With PBE+D3(BJ), we obtain for wurtzite GaP (space group P63mc) an energy relative to zinc blende of 9.67 meV atom⁻¹.
Calculations on C54 TiSi2 (space group Fddd) (+2.25% biaxial strain in the (001) plane, other dimensions held) with WC yield a mean density of states in a window of roughly ±0.2 eV centred on E_F of 0.370 states/eV per atom, an E(ε) − E(0) of 14.72 meV atom⁻¹ and a half-trace of the in-plane stress tensor (compression negative) of 6.989 GPa.
Calculations on trigonal BaCd2P2 (space group #164) (+0.5% biaxial strain parallel to (11-20)) with PBEsol (remark: doubtful) yield a conduction-band effective mass of 0.07 m0.
Calculations on Pb2GeSiO8 (space group Cmm2) (+1.5% biaxial strain in the (010) plane, other dimensions held) with PBEsol yield a mean nearest-neighbour (NN) spacing of 1.909 Å, a minimum distance from Ge to its nearest neighbors of 1.912 Å and a maximum first-shell bond length around germanium of 2.022 Å.
Calculations on monoclinic In6PAs4Sb (space group #6) with r2SCAN yield a minimum distance from As to its nearest neighbors of 2.613 Å and a maximum first-shell bond length around arsenic of 2.690 Å.
With PBEsol, we obtain for orthorhombic Sn2GePb (space group #25) a mean density of states in a window of roughly ±0.2 eV centred on E_F of 0.148 states/eV per atom.
Calculations on In3Ga2AlAs6 (space group P-4m2) with PET-OMAD-S+D3(BJ) (machine-learned potential) yield a c44 of 38.54 GPa.
Calculations on rhombohedral GeZn4O5 (space group #160) with PBE (remark: doubtful: the gap is so narrow that the bands may be inverted) yield a conduction-band effective mass of 0.20 m0.
With rigid-ion Morse (force field), we obtain for MgZnO2 (space group R3m) (+0.8% biaxial strain in the (0001) plane) an E(ε) − E(0) of 1.117 meV atom⁻¹ and a half-trace of the in-plane stress tensor (compression negative) of 1.851 GPa.
Calculations on RbZn2AsSe (space group I-4m2) with r2SCAN yield a formation enthalpy of -0.55 eV per atom.
Calculations on monoclinic ZrO2 (space group #14) (-1.5% biaxial strain parallel to (001)) with PBEsol yield an E(ε) − E(0) of 6.697 meV atom⁻¹ and a half-trace of the in-plane stress tensor (compression negative) of -6.079 GPa.
With PBE, we obtain for cubic SnSiO4 (space group #216) (fixed TiSiO4 cell) a G_VRH of 11.45 GPa, a VRH Young's modulus of 33.41 GPa, a c11 of 140.9 GPa, a c12 of 134.7 GPa and a c44 of 25.16 GPa.
With PBEsol, we obtain for orthorhombic Sn5Ge11 (space group #25) ((010)-plane biaxial strain: +1.5%, cell clamped out of plane) a calculated band gap E_g of 0.00 eV.
With PET-MAD-S 1.6+D3(BJ) (machine-learned potential), we obtain for trigonal HfSSe (space group #156) (shear strain of +3% between the [1-100] and [11-20] directions) (remark: without LO-TO splitting) a highest phonon wavenumber at q = 0 (without LO–TO splitting) of 303 1/cm.
With PET-OMat-S (machine-learned potential), we obtain for a 2D form of Al2InGaTeSe3 (isotropic in-plane strain of +2%) an E(ε) − E(0) of 6.155 meV atom⁻¹ and a mean in-plane stress (σ_xx + σ_yy)/2 (negative in compression) of 1.399 N/m.
With optB86b-vdW, we obtain for Ta (space group Fm-3m) (remark: doubtful: the cell is unstable against strain in DFT) a c11 of 109.6 GPa, a c12 of 241.6 GPa and a c44 of 53.60 GPa.
Calculations on rhombohedral Sb2Te3 (space group #166) (under 4.5 GPa pressure) with optB88-vdW yield a mean atomic volume of 30.4 A^3/atom. As measured, Sb2Te3 (R-3m) at ambient pressure has a volume of 31.24 Å³/atom (diffraction).
Calculations on trigonal MgZn5O6 (space group #156) (+3% biaxial strain parallel to (10-10)) with PBEsol yield a mean atomic volume of 12.2 A^3/atom.
Calculations on rhombohedral ZnGeN2 (space group #160) with PBE+D3(BJ) yield a mean atomic volume of 11.8 A^3/atom. Measurements on ZnGeN2 (Pna21) find a volume of 11.40 Å³/atom (diffraction).
With revTPSS, we obtain for hexagonal MnBi (space group #194) (-2.25% biaxial strain parallel to (11-20)) a magnetic moment per atom of 1.66 Bohr magnetons per atom. When MnBi (P63/mmc) is measured, the net moment is 2.05 μB/atom (at 5 K, by magnetometry, on a single crystal).
With PBEsol, we obtain for MnNiO2 (space group I41/amd) a formation enthalpy of -1.11 eV per atom.
Calculations on trigonal InGa3TeSe3 (space group #156) (+3% [11-20] uniaxial strain, lateral dimensions fixed) with PET-OMat-S+D3(BJ) (machine-learned potential) (remark: without LO-TO splitting) yield a highest phonon wavenumber at q = 0 (without LO–TO splitting) of 280 1/cm.
Calculations on hexagonal MgZn4O5 (space group #186) with PBEsol yield a ρ of 5.122 g/cm³, a mean nearest-neighbour (NN) spacing of 1.973 Å, an a-axis length of 3.248 Å and a unit-cell edge length c of 25.95 Å.
Calculations on trigonal InAlSb2 (space group #156) with PBE0@PBE yield a calculated band gap E_g of 1.42 eV.